{"compound": "cubic Mn₂FeGe", "space_group": "F4̄3m", "method": "HSE06 hybrid DFT", "near-Fermi-level density of states (DOS, window half-width ≈ 0.2 eV) [states/eV per atom]": 0.441, "spin polarization near EF [%]": -28.01, "max. atomic spin moment ms [μB]": 3.500}
{"compound": "orthorhombic NdTe₃", "space_group": "Cmcm", "method": "HSE06+D3(BJ)", "max. atomic spin moment ms [μB]": 2.863}
{"compound": "tetragonal ZrPt₅As", "space_group": "P4/mmm", "system": "neutral native Pt interstitial (Ptᵢ), supercell of 28 atoms", "method": "HSE06 hybrid DFT", "near-Fermi-level density of states (DOS, window half-width ≈ 0.4 eV) [states/eV per atom]": 0.293}
{"compound": "tetragonal ordered Li₂S₀.₅Se₀.₅", "space_group": "P4/mmm", "system": "(101)-oriented surface, 16.7 Å thick", "method": "WC", "calculated lowest direct bandgap [eV]": 3.139}
{"compound": "trigonal Sn₃P₂Se₆", "space_group": "P3̄", "method": "PET-OMAD-S (machine-learned potential)", "formation energy from the elements [eV/atom]": -0.22}
{"compound": "triclinic LiAg₃Cd₂Ge₂Se₆Te₂", "space_group": "P1", "method": "HSE06 hybrid DFT", "energy of mixing ΔE_mix (reference states: Li₂CdGeSe₃Te and Ag₂CdGeSe₃Te, both in space group Cm) [meV atom⁻¹]": -0.122}
{"compound": "MgSc2Ni", "space_group": "P4/mmm", "method": "r2SCAN meta-GGA", "a [Å]": 3.224, "lattice constant c [Å]": 7.495, "volumetric mass density [g/cm^3]": 3.685, "nearest-neighbor distance averaged over all atoms [Å]": 2.846, "minimum interatomic distance [Å]": 2.726}
{"compound": "orthorhombic Zr₃Rh₂PdAlIn₂", "space_group": "Amm2", "method": "r2SCAN meta-GGA", "a [Å]": 3.434, "b-axis lattice constant [Å]": 13.07, "lattice constant c [Å]": 7.420, "volumetric mass density [g/cm^3]": 8.400, "nearest-neighbor distance averaged over all atoms [Å]": 2.672, "mean bond length at the Rh site for 9-fold coordination [Å]": 2.826}
{"compound": "Fe4Co3", "space_group": "I4/mmm", "system": "(101) surface, 8.3 Å film", "method": "r2SCAN meta-GGA", "nearest-neighbor distance averaged over all atoms [Å]": 2.394, "slab thickness between the outermost nuclei [Å]": 7.844, "minimum interatomic distance [Å]": 2.357}
{"compound": "rhombohedral In₃Ga₅P₆As₂", "space_group": "R3m", "system": "neutral vacancy on the In sublattice (V_In) (site 2 of 3), 48-atom supercell, referenced to the pure elements", "method": "DFT-LDA", "remark": "doubtful: it includes the strain energy of another functional's geometry", "E_f [eV]": 3.71}
{"compound": "PtNi3", "space_group": "I4/mmm", "system": "(100) surface, 3.6 Å film", "method": "DFT (PBEsol)", "near-Fermi-level density of states (DOS, window half-width ≈ 0.2 eV) [states/eV per atom]": 1.701, "spin polarization near EF [%]": -65.66, "max. atomic spin moment ms [μB]": 0.840}
{"compound": "orthorhombic Ta₂TiC₃", "space_group": "Pmmm", "system": "substitutional N on the C site (N_C) (site 2 of 4), 8.33% N-doped", "method": "HSE06 hybrid DFT", "near-Fermi-level density of states (DOS, window half-width ≈ 0.4 eV) [states/eV per atom]": 0.236}
{"compound": "orthorhombic Li₂ZnGeO₄", "space_group": "Pmn2₁", "system": "neutral antisite Ge on the Zn sublattice (Ge_Zn), supercell of 32 atoms", "method": "r2SCAN meta-GGA", "calculated max. energy gap near EF [eV]": 2.263, "calculated electronic gap between occupied and empty levels [eV]": 2.263}
{"compound": "hexagonal V₂CS", "space_group": "P6₃/mmc", "system": "substitutional Mg on the vanadium site (Mg_V), on 1 of 16 sublattice sites", "method": "DFT (PBEsol)", "ΔE_sub [eV]": 1.29}
{"compound": "rhombohedral MnPdTe₂", "space_group": "R3m", "method": "r2SCAN meta-GGA", "remark": "doubtful: it includes the strain energy of another functional's geometry", "formation energy from the elements [eV/atom]": -0.39}
{"compound": "Ga2Al3P5", "space_group": "R3m", "system": "(11-20) surface, 7.7 Å film", "method": "r2SCAN meta-GGA", "ionization energy [eV]": 5.85}
{"compound": "orthorhombic BaH₂TeO₂F₄", "space_group": "Pmn2₁", "system": "(100)-oriented surface, 4.1 Å thick", "experiment": "bulk BaH2TeO2F4 (Pmn21): optical gap 5.9 eV", "method": "HSE06 hybrid DFT", "calculated lowest direct bandgap [eV]": 6.626}
{"compound": "monoclinic InBi₃SSeTe₄", "space_group": "Cm", "method": "rVV10", "effective mass of electrons [m_0]": 0.23}
{"compound": "tetragonal Ca₂Pt₄CuSi₃", "space_group": "P4̄m2", "system": "neutral antisite Ca on the Si sublattice (Ca_Si) (4-fold site), 30-atom supercell, referenced to the pure elements", "method": "HSE06 hybrid DFT", "remark": "doubtful: it includes the strain energy of another functional's geometry", "E_f [eV]": 0.75}
{"compound": "Ga3Al3P5Sb", "space_group": "Cm", "system": "neutral Al interstitial, 36-atom cell", "method": "DFT (PBEsol)", "max. displacement of host atoms [Å]": 2.411}
{"compound": "orthorhombic Ti₃SiO", "space_group": "Cmcm", "system": "(110)-oriented surface, 6.0 Å thick", "method": "PBEsol+DMFT", "largest persistent d-electron local moment in the paramagnet [μB]": 0.353, "largest instantaneous d-shell magnetic moment [μB]": 1.655, "mass enhancement m*/m": 1.281}
{"compound": "hexagonal CoNiAs", "space_group": "P6̄2m", "system": "(101̄0)-oriented surface, 15.6 Å thick", "method": "SG4", "remark": "doubtful: it includes the strain energy of another functional's geometry", "surface energy [J/m2]": 1.75}
{"compound": "triclinic RhNi₃Ag₂", "space_group": "P1", "method": "PET-OMat-S (machine-learned potential)", "cell volume per atom [Å^3/atom]": 13.7}
{"compound": "rhombohedral LaOH", "space_group": "R3̄m", "system": "substitutional Cl on the O site (Cl_O), on 1 of 8 sublattice sites", "method": "WC", "total spin magnetic moment of the cell [μB]": 1, "max. atomic spin moment ms [μB]": 0.185}
{"compound": "trigonal HfTaS₂Se₂", "space_group": "P3m1", "system": "substitutional Cl on the S site (Cl_S) (next to 3 Hf), on 1 of 8 sublattice sites", "method": "rev-vdW-DF2", "remark": "doubtful: it includes the strain energy of another functional's geometry", "ΔE_sub [eV]": 0.18}
{"compound": "hexagonal CaMg₆Zn₆", "space_group": "P6/mmm", "system": "(101̄1)-oriented surface, 4.2 Å thick", "method": "PET-OMAD-S (machine-learned potential)", "surface energy [J/m2]": 0.88}
{"compound": "monoclinic Mo₅S₇SeTe₂", "space_group": "Cm", "system": "nanosheet, 2-layer", "method": "rev-vdW-DF2", "remark": "doubtful", "electron affinity [eV]": 4.26}
{"compound": "cubic GdNiBi", "space_group": "F4̄3m", "system": "neutral native Ni interstitial (Niᵢ), 24-atom supercell, referenced to the pure elements", "method": "r2SCAN meta-GGA", "remark": "doubtful: it includes the strain energy of another functional's geometry", "E_f [eV]": 1.70}
{"compound": "CdAl4Sb4S", "space_group": "Cm", "system": "P substituting for Sb (site 2 of 4), 1 in 12", "method": "HSE06 hybrid DFT", "calculated max. energy gap near EF [eV]": 1.404, "calculated electronic gap between occupied and empty levels [eV]": 1.404}
{"compound": "MgIr₂Sn₂", "system": "(101̄0) slab, ca. 12 Å thick, in the ordered crystal's own setting, outermost Ir sites occupied by Co", "method": "HSE06 hybrid DFT", "near-Fermi-level density of states (DOS, window half-width ≈ 0.2 eV) [states/eV per atom]": 0.299, "spin polarization near EF [%]": 1.88, "max. atomic spin moment ms [μB]": 1.934}
{"compound": "Sc2CoSiGe", "space_group": "C2/m", "system": "(010) surface, 7.9 Å film", "method": "DFT (PBEsol)", "near-Fermi-level density of states (DOS, window half-width ≈ 0.2 eV) [states/eV per atom]": 0.966}
{"compound": "Au2Ag2In", "space_group": "R3m", "system": "neutral Ag vacancy (next to 9 Ag and 3 In), 35-atom cell", "method": "r2SCAN meta-GGA", "mean outward relaxation of the nearest neighbours around the defect [Å]": -0.036, "max. displacement of host atoms [Å]": 0.116}